Simulation summary

Compound, Symmetry, Case, experiment, Theory, Remark, Atomic volume [Å³ per atom]
HfZrN₂, #51, "biaxial ε_∥ = -3.6%, (010) plane", -, GGA-PBE, -, 11.3
In₂AlAs₂Sb, #44, -, -, r²SCAN, -, 28.7
TiS2, P-3m1, +0.75% uniaxial strain along [11-20], unstrained TiS2 (P-3m1): volume 18.96 Å³/atom (diffraction), PBE+D3(BJ), -, 18.0
GeSiO4, P-6m2, at 2 GPa, -, r²SCAN, -, 18.4
Ni, #225, "AFM, alternating (001) planes", Ni (Fm-3m): volume 10.94 Å³/atom (diffraction), GGA-PBEsol, -, 10.3
Pb₂YTaF₁₂, #21, -, -, LDA, -, 13.7
ZrPtGe₂, #31, "biaxial ε_∥ = +1.2%, (010) plane", -, PET-MAD-S 1.6 (machine-learned potential), -, 18.1
Ag₂CO₃, #12, under 5 GPa pressure, Ag2CO3 (P21/m) at ambient pressure: volume 12.57 Å³/atom (diffraction), PET-OMat-S (machine-learned potential), -, 12.4
PbHg₃Se₂Te₂, #160, -, -, GGA-PBE, -, 28.1
Co₂NiSi₆, #164, -, -, GGA-PBEsol, -, 12.6
Mo₂SSe₂Te, #156, under 4 GPa pressure, -, PBE+D3(BJ), -, 18.9
ScGaAl₂N₄, #6, uniaxial [010] strain of +1.5%, -, PET-MAD-S 1.6 (machine-learned potential), -, 11.7
MnFe2Ni3, P2/m, +1% biaxial strain in the (001) plane, -, GGA-PBE, -, 11.8
NbSiC₂, #156, "biaxial ε_∥ = +2.4%, (112̄0) plane", -, PET-OMat-S (machine-learned potential), -, 12.9
HfSiC₂, #156, -, -, r²SCAN, -, 13.1
marcasite-type FeSe2, Pnnm, +1.2% uniaxial strain along [010], unstrained FeSe2 (Pnnm): volume 16.58 Å³/atom (diffraction), GGA-PBEsol, doubtful, 16.1
B20 CoSi, P213, -3% uniaxial strain along [110], -, GFN1-xTB (tight binding), -, 11.4
AuGaBr₄, #12, under 3 GPa pressure, -, PBE+D3(BJ), -, 24.9
Ni₂InSb, #4, under 12 GPa pressure, -, MACE-MPA-0 (machine-learned potential), -, 15.2
Ti₄Co₇Ge₆, #229, under 4.5 GPa pressure, -, GGA-PBE, -, 12.9
Mg₆ZnS₇, #166, -, -, PW91, -, 18.0
AlYLu₂O₆, #155, -, -, GGA-PBEsol, -, 13.0
Zn₄S₂SeTe, #1, "P1 configuration, 58% heteroatomic pairs", -, PET-OMat-S (machine-learned potential), -, 23.2
shandite-type Ni3Sn2S2, R-3m, -, volume 16.25 Å³/atom (diffraction), PET-OMat-S (machine-learned potential), -, 16.6